Task: estimate the PBE result for PtB (platinum monoboride) (space group #166).
Answer: mean atomic volume 11.8 Å³ per atom
In the lab, PtB (P63/mmc) shows a volume of 9.91 Å³/atom (diffraction).

Task: estimate the r2SCAN+rVV10 result for MnSiTe2 (space group #31).
Answer: mean atomic volume 27.5 Å³ per atom

Task: estimate the r²SCAN result for ZrOsSi (space group Ima2).
Answer: formation energy from the elements -0.91 eV atom⁻¹

Task: estimate the r²SCAN result for K2NaCrAs2 (space group #72).
Answer: formation energy from the elements -0.53 eV atom⁻¹

Q: What does r²SCAN give for MnCoPtAl (space group #216)?
A: The net spin moment is 1.25 μB/atom.

Q: What does r²SCAN give for PtSnI6 (space group R-3)?
A: The high-frequency dielectric constant ε∞ (r2SCAN) is 13.64.

Q: What does PBE give for SrZn2Sb2 (space group #164)?
A: The net spin moment is 0.00 μB/atom.

Q: What does r²SCAN give for NaAg3Bi2O6 (space group #188)?
A: The formation energy from the elements is -0.87 eV atom⁻¹.